Computed values

GaOF (R3m, no. 160), pressurized to 6 GPa; PET-OMAD-S+D3(BJ) (machine-learned potential); atomic volume 10.3 Å^3/atom
AgEuSeF (P4/nmm, no. 129); r²SCAN; atomic volume 19.7 Å^3/atom [expt.: volume 19.89 Å³/atom (293 K, diffraction)]